Computed values

[LDA] Cr2PBr2I (space group Pmm2), +4.5% shear strain between [100] and [001]: density of states N(E) averaged over approximately E_F ± 0.2 eV = 0.310 states/eV per atom, spin polarization around the Fermi energy = 99.99 %, maximum site-projected spin moment = 3.588 μ_B
[PBEsol] TiTaAl6 (space group Cmmm): V/N = 15.6 Å3/atom
[RPBE] NiCuAl2 (space group P-6m2): density of states N(E) averaged over approximately E_F ± 0.2 eV = 0.394 states/eV per atom
[r²SCAN] ZrTaCSi (space group R3m), at a pressure of 16 GPa: V/N = 13.9 Å3/atom
[PBE] LiHV2O6 (space group R3): ρ = 3.802 g/cm^3, mean nearest-neighbour distance = 1.653 Å, lattice constant a = 4.729 Å, cell parameter along the c axis = 13.92 Å, mean distance between the V site and its first-shell neighbors = 1.850 Å
[PBE] NiSb3 (space group Im-3): V/N = 25.2 Å3/atom
[PBEsol] NbMoN2 (space group Imm2): heat of formation = -0.98 eV per atom
[LDA] Mn3Co (space group Cmmm) (remark: doubtful): net spin moment = 0.70 μB/atom
[MACE-MPA-0 (machine-learned potential)] MgSb2O6 (space group P42/mnm): V/N = 11.5 Å3/atom [experiment: volume 10.97 Å³/atom (diffraction)]
[MACE-MPA-0+D3(BJ) (machine-learned potential)] CoNbS4, atomically thin sheet, uniaxial strain ε_xx = +0.5%, x ∥ shortest lattice vector: strain energy = 0.264 meV atom⁻¹, 2D uniaxial stress σ (positive in tension) = 0.564 N/m
[PBE] GeSb2Te4, sheet: ionization potential (IP) = 4.94 eV
[AM05] SrPbZr2O6 (space group I-42m): calculated smallest valence-to-conduction band gap at the same k-point = 3.408 eV
[MACE-MPA-0 (machine-learned potential)] InP, +1% (001) biaxial strain, out-of-plane dimension fixed: strain energy = 2.459 meV atom⁻¹, mean biaxial stress (tension positive) = 1.445 GPa
[PBEsol] In6As5Sb (space group P3m1), (11-20) in-plane biaxial strain of -1.5%: strain along the (11-20) plane normal = 1.204 %
[PET-MAD-S 1.6 (machine-learned potential)] CoNi3Ge2Si2 (space group Pm), (001) in-plane biaxial strain of +4.5%: strain energy = 32.67 meV atom⁻¹, mean biaxial stress (tension positive) = 8.519 GPa
[PBEsol] CoAgAl2 (space group P4/mmm): V/N = 13.6 Å3/atom
[PBEsol] YNbO4 (space group P2_1): hole effective mass m_h* harmonically averaged over directions = 1.906 m_0
[PBE+U] MnFeV4O12 (space group C2): V/N = 14.7 Å3/atom
[PBEsol] Ti5Ge3 (space group P6_3/mcm), under uniaxial strain of +1.5% in the [0001] direction: lattice constant a = 7.481 Å, cell parameter along the c axis = 5.226 Å, ρ = 5.995 g/cm^3, mean nearest-neighbour distance = 2.574 Å, minimum first-shell coordination distance d_min of Ge = 2.561 Å, maximum first-shell Ge–neighbour separation r_max = 3.089 Å [experiment: unstrained Ti5Ge3 (Mn5Si3 type, P63/mcm): a = 7.537, c = 5.223 Å (X-ray diffraction)]
[PBEsol] fcc Fe (space group Fm-3m) (remark: not the ground state): net spin moment = 0.39 μB/atom [experiment: Fe (fcc, Fm-3m): saturation moment per atom 2.5 μB (film, metastable fcc, epitaxial, high-spin, lattice constant 3.65 A)]
[PBE] Si (space group I4/mmm), started as Immm: calculated electronic band gap = 0.00 eV [experiment: Si (α): band gap 1.1 eV]
[PBE] TiVO3 (space group R3c), +2% (10-10) biaxial strain, out-of-plane dimension fixed: maximum site-projected spin moment = 1.883 μ_B, strain energy = 10.89 meV atom⁻¹, mean biaxial stress (tension positive) = 8.553 GPa
[r²SCAN] MnZn3Cr8O16 (space group C222): calculated k-mesh bandgap (can be wider than the actual bandgap, values under 0.1 eV given as 0) = 2.08 eV
[PBEsol] K3Cl2Br (space group I4/mmm), +1% uniaxial strain along [110]: strain averaged over the two transverse directions = -0.119 %
[PBE] AlN: V/N = 10.6 Å3/atom [experiment: volume 10.43 Å³/atom (diffraction)]
[optB88-vdW] Sc3GaN4 (space group R-3m): calculated electronic band gap = 0.55 eV
[PBE+D3] Ga2AlN2Sb (space group I-4m2) (remark: doubtful: it includes the strain energy of another functional's geometry): heat of formation = -0.44 eV per atom
[r²SCAN] TiHfCN (space group Pm), +1.6% uniaxial strain along [001], other dimensions held: mean nearest-neighbour distance = 2.190 Å, minimum first-shell coordination distance d_min of Hf = 2.210 Å, maximum first-shell Hf–neighbour separation r_max = 2.300 Å
[MS2] PtPdSi2 (space group P2_1/m), sheared by +2.25% between the [010] and [001] axes: density of states N(E) averaged over approximately E_F ± 0.2 eV = 0.245 states/eV per atom
[optB88-vdW] Pb8S3Se5 (space group Pm) (remark: doubtful): electron effective mass = 0.14 m_0
[PBE] MoAl12 (space group Im-3): density of states N(E) averaged over approximately E_F ± 0.4 eV = 0.317 states/eV per atom
[PBE] Cr2Br5 (space group C2/c): ρ = 4.306 g/cm^3, mean nearest-neighbour distance = 2.526 Å, lattice constant a = 10.47 Å, length of lattice vector b = 9.484 Å, cell parameter along the c axis = 9.144 Å, conventional unit-cell parameter β = 121.2 deg